First-principles data

According to SevenNet-l3i5 (machine-learned potential), GaAg2AuLa4 [R-3m, rhombohedral] has a shear modulus (Hill average) of 13.73 GPa, a Young's modulus (Hill average) of 37.85 GPa, an elastic constant C11 of 71.87 GPa, an elastic constant C12 of 42.73 GPa, an elastic constant C13 of 40.32 GPa and an elastic constant C33 of 75.99 GPa.
At the PET-OMAD-S+D3(BJ) (machine-learned potential) level, BeCd6Se7 [R3] shows an energy of formation of -0.51 eV per atom.
According to HSE06+D3, C2H8MgN2O4S2 [P21/c, monoclinic] (external pressure of 8 GPa) has a lattice constant a of 6.744 Å, a lattice constant b of 9.047 Å, a lattice constant c of 5.938 Å, a density of 2.021 g/cm³ and a mean distance to the nearest neighbour of 1.138 Å.
At the r²SCAN level, Al5Rh2Ta [I4/mmm, tetragonal] shows a volume of 14.7 Å³ per atom.
At the RPA@r2SCAN level, fluorite-type SiO2 [Fm-3m] shows an energy of formation of -1.76 eV per atom. Experimentally, SiO2 (alpha quartz, P3121) has a formation enthalpy of -910.94 kJ/mol.
According to HSE06+D3, SO2 (sulfurous anhydride) [Aea2, orthorhombic] (+1.6% uniaxial deformation along [100], cell otherwise fixed) has a calculated band gap of 4.55 eV.
According to r²SCAN, CdCu2SiSSe3 [Cm, monoclinic] has an energy of formation of -0.52 eV per atom.
According to GGA-PBEsol, Ba4Ta2O9 [P63/m] (-1.2% uniaxial strain along [1-100]) has an energy relative to the unstrained cell of 0.836 meV/atom and a uniaxial stress, positive in tension of -1.151 GPa.
According to PET-OMat-S (machine-learned potential), Sr2YInTe4 [P2/m] has a lowest optical phonon at the zone centre (negative if imaginary) of 40.67 cm⁻¹.
At the HISS level, Ru3Cr [Pmmn, orthorhombic] shows a volume of 12.6 Å³ per atom.
At the PBEsol+SOC level, Cu2PtMn [P4/mmm, tetragonal] shows a net moment of 1.13 μB per atom.
At the GGA-PBEsol level, CdCs2SbH [P21/m, monoclinic] shows a volume of 36.8 Å³ per atom.
At the r²SCAN level, BiGaNi2Hf2 [P-4m2, tetragonal] shows a density of 11.47 g/cm³, a mean distance to the nearest neighbour of 2.598 Å, a lattice constant a of 4.259 Å, a lattice constant c of 6.010 Å and a mean distance from the Ni site to its 8 nearest neighbours of 2.606 Å.
At the DFT-LDA level, CsLi2AsI6 [R-3, rhombohedral] (remark: doubtful: it includes the strain energy of another functional's geometry) shows an energy of formation of -1.19 eV per atom.
According to mBEEF, RhRu5 [C2/m, monoclinic] has a density of states within about 0.4 eV of the Fermi level of 0.852 states/eV per atom.
According to GW (G₀W₀@r2SCAN), BiS2 (bismuth disulfide) [C2/m, monoclinic] (-0.8% axial strain in the [001] direction) has a calculated band gap of 1.57 eV. In experiments on BiS2 (monoclinic high-pressure phase, C2/m), the band gap is 1.1 eV (powder, UV-Vis-NIR spectroscopy).
According to GGA-PBEsol, PdAu3Sb6 [P3m1] has a density of 9.920 g/cm³, a mean distance to the nearest neighbour of 2.812 Å, a lattice constant a of 4.574 Å, a lattice constant c of 13.19 Å and a mean distance from the Sb site to its first shell of neighbours of 3.039 Å.
At the PET-OMat-S (machine-learned potential) level, Ga2Li2Y [I4/mmm, tetragonal] shows a volume of 18.7 Å³ per atom.
According to GLLB-SC, cubic perovskite caesium lead fluoride has a mean electron mass of 0.50 electron masses.
According to GGA-PBEsol, FeAs3O7 [C2221, orthorhombic] (remark: not the ground state) has a net moment of 0.16 μB per atom.
According to PET-OMat-S (machine-learned potential), ordered Pd5Se0.5S3.5 [P1, triclinic] (+2% axial strain in the [010] direction) has an energy relative to the unstrained cell of 1.458 meV/atom and a uniaxial stress, positive in tension of 1.431 GPa.
At the PET-OMat-S (machine-learned potential) level, LaYCu4Si4 [Cmmm] shows a volume of 16.5 Å³ per atom.
At the PET-OMat-S (machine-learned potential) level, Ti3Nb3Ir2 [Pmm2] shows a lowest optical phonon at the zone centre (negative if imaginary) of 118.1 cm⁻¹.
According to HSE06+D3, C22H18B2 [P21/c] (at 8 GPa) has a longest distance from H to its first shell of neighbours of 1.091 Å and a change in volume of -24.12 %.
According to SevenNet-0 (machine-learned potential), Zn2Mn2HgSTe4 [P1, triclinic] has an energy of formation of -0.33 eV per atom.
According to DFT-LDA, SnCoTiLi [F-43m, cubic] has an elastic constant C44 of 90.98 GPa, a Poisson's ratio (Hill average) of 0.265, a longitudinal speed of sound in a polycrystal of 5.927 km/s, a transverse speed of sound in a polycrystal of 3.353 km/s and an elastic Debye temperature of 468.9 K.
According to AM05, V4MnRu [P4/mmm] (remark: doubtful: it includes the strain energy of another functional's geometry) has an energy of formation of -0.29 eV per atom.
According to GGA-PBEsol, Co3RuGe3Si [R3, rhombohedral] has an energy of formation of -0.36 eV per atom.
At the r²SCAN level, In4Ca4AsP3 [Pm, monoclinic] shows a volume of 25.9 Å³ per atom.
According to r²SCAN, Mn4GeC2As [P-6m2, hexagonal] has a calculated band gap of 0.00 eV.
According to HSE, AgCaAs2 [P4/nmm, tetragonal] (remark: doubtful: it relaxed to a cell whose proportions differ from the given one's by over 8%) has a density of states within about 0.2 eV of the Fermi level of 0.517 states/eV per atom.
According to HSE, monoclinic Cu2SiS3 (biaxial ε∥ = +1.5%, (001) plane) has a longest distance from Cu to its first shell of neighbours of 2.422 Å and a strain normal to the (001) plane of -0.892 %.